Simulation summary

Formula  Symmetry  Case  Functional  Volume [Å³/atom]  experiment
carbon disulphide  Pa-3  -  rVV10  16  -
alpha-PbO2  Pbcn  at 8 GPa  r2SCAN  13  PbO2 (Pbcn) at ambient pressure: volume 13.49 Å³/atom (diffraction)
CCdTS  Aem2  -  r2SCAN  21  -
Ag<sub>9</sub>Pd  P4/m  -  GFN1-xTB (tight binding)  19  -